We ran rVV10 on indium(II) selenide in C2/m (under uniaxial strain of -4.5% in the [001] direction) (remark: doubtful: it relaxed to a cell whose proportions differ from the given one's by over 8%) and found that its calculated E$_g$ (direct) is 0.827 eV. Experimentally, unstrained InSe (rhombohedral, R3m) has a smallest direct gap of 1.35 eV.
When ZrAs2O6F2 in P-3m1 (at 2 GPa) is calculated with LDA, the calculated E$_g$ (direct) is 3.762 eV.
When Pb$_4$SSe$_3$ in Cm (using the Sn$_4$Se$_3$S cell parameters) is calculated with r2SCANh, the calculated E$_g$ (direct) is 1.916 eV.
When zinc-blende GaSb in F-43m (+2% biaxial strain in the (001) plane) is calculated with M06-SX, the calculated E$_g$ (direct) is 0.707 eV, the total energy per atom referenced to zero strain is 5.710 meV per atom and the mean in-plane normal stress in the tension-positive convention is 1.683 GPa. As measured, unstrained GaSb (sphalerite, F-43m) has a band gap of 0.7 eV.
When GeO$_8$Zr$_3$ in I$\bar{4}$2m ((110) plane strained biaxially by +2%) is calculated with HSE, the calculated E$_g$ (direct) is 5.864 eV.
We ran HISS on Ga$_2$N$_5$Sc$_3$ in C2/m (using the Sc$_3$In$_2$N$_5$ cell parameters) and found that its calculated E$_g$ (direct) is 3.167 eV.
We ran B1WC on Pb3SSeTe in P3m1, no. 156 and found that its calculated E$_g$ (direct) is 1.664 eV.
When zinc silicon nitride in R3m is calculated with PBEsol+U, the calculated E$_g$ (direct) is 1.123 eV.
We ran HSE on AlInN$_4$Sc$_2$ in C2/m and found that its calculated E$_g$ (direct) is 2.945 eV.
When CsKBr2 in R-3m (at 3 GPa) is calculated with SG4, the calculated E$_g$ (direct) is 4.714 eV.
We ran HSE on Li2Lu2STe3 in C2 and found that its calculated E$_g$ (direct) is 3.171 eV.
When Rb$_2$S$_2$Te in Cmc2$_1$ ((001) plane strained biaxially by +2%) is calculated with HSE, the calculated E$_g$ (direct) is 1.973 eV.
We ran LDA on Br$_6$HgRbSc in P312 and found that its calculated E$_g$ (direct) is 1.977 eV.
When ceria (CeO2) in Fm-3m (+1% biaxial strain in the (111) plane) is calculated with optPBE-vdW, the calculated E$_g$ (direct) is 1.851 eV. Measurements on unstrained CeO2 (cubic fluorite, Fm-3m) find a smallest direct gap of 3.27 eV (powder, UV-vis absorption).
We ran r²SCAN on bromellite (beryllium monoxide) and found that its calculated E$_g$ (direct) is 8.523 eV. As measured, BeO (P63mc) has a band gap of 10.6 eV.
We ran WC on beta-cristobalite silicon(IV) oxide in I$\bar{4}$2d (strained +1.5% in shear between [110] and [001]) and found that its calculated E$_g$ (direct) is 5.953 eV. In the lab, unstrained SiO2 (P42/mnm) shows an optical gap of 8.75 eV (single crystal, 290 K, optical absorption threshold).
When ZnTa2O6 in C2/m (on the lattice of CdTa2O6) is calculated with r²SCAN, the calculated E$_g$ (direct) is 4.619 eV. In the lab, unstrained ZnTa2O6 (Pbcn) shows a band gap of 4.36 eV.
We ran HSE on CuLa$_3$Se$_7$Sn in P6$_3$ (under uniaxial strain of -4.5% in the [11$\bar{2}$0] direction) and found that its calculated E$_g$ (direct) is 2.058 eV.
When indium orthoarsenate in Cmmm is calculated with TPSSh, the calculated E$_g$ (direct) is 1.218 eV.
When BaNa$_2$S$_2$ in I4/mmm is calculated with HSE, the calculated E$_g$ (direct) is 3.375 eV.
We ran SOGGA11-X on B$_5$N$_4$P in I$\bar{4}$ (under uniaxial strain of +2.4% in the [001] direction) and found that its calculated E$_g$ (direct) is 6.623 eV.
We ran HSE on Ba$_3$O$_4$Pt in I4/mmm and found that its calculated E$_g$ (direct) is 3.024 eV.
When AlN$_4$Sc$_3$ in Pm$\bar{3}$m ((001) plane strained biaxially by +1.5%) is calculated with GGA-PBEsol, the calculated E$_g$ (direct) is 0.247 eV.
We ran HISS+SOC on CFLaO$_3$ in P$\bar{6}$2m and found that its calculated E$_g$ (direct) is 8.136 eV.
We ran HSE06+D3(BJ) on gallium monotelluride in R3m and found that its calculated E$_g$ (direct) is 1.407 eV. Experimentally, GaTe (P63/mmc) has a smallest direct gap of 1.45 eV (film, optical transmission).
We ran GGA-PBEsol on La$_3$O$_7$Ta in C222$_1$ and found that its calculated E$_g$ (direct) is 3.800 eV. In experiments on La3O7Ta (orthorhombic weberite, Cmcm), the band gap is 4.6 eV.
When lithium gallium diselenide in P$\bar{4}$m2 is calculated with GGA-PBEsol, the calculated E$_g$ (direct) is 1.290 eV. In experiments on LiGaSe2 (Pna21), the band gap is 3.34 eV (single crystal, 298 K).
We ran MN15 on Al$_2$SrTe$_4$ in P4/nbm ((110) plane strained biaxially by -3%) and found that its calculated E$_g$ (direct) is 3.325 eV.
We ran PBE0 on Al$_2$As$_5$In$_4$P in P3m1 and found that its calculated E$_g$ (direct) is 1.706 eV.
We ran GGA-PBEsol on Ba$_2$O$_6$TiZr in Fm$\bar{3}$m (under uniaxial strain of +1.5% in the [111] direction) and found that its calculated E$_g$ (direct) is 2.325 eV.
We ran HISS on Br$_8$CaRa$_2$Sr in C2/m (under uniaxial strain of +1% in the [010] direction) and found that its calculated E$_g$ (direct) is 5.856 eV, its total energy per atom referenced to zero strain is 0.171 meV per atom and its σ$_{uniaxial}$ (tensile > 0) is 0.156 GPa.
When Ge$_2$O$_6$Zr in P$\bar{3}$1m (strained +2.25% in shear between [11$\bar{2}$0] and [0001]) is calculated with WC, the calculated E$_g$ (direct) is 3.663 eV.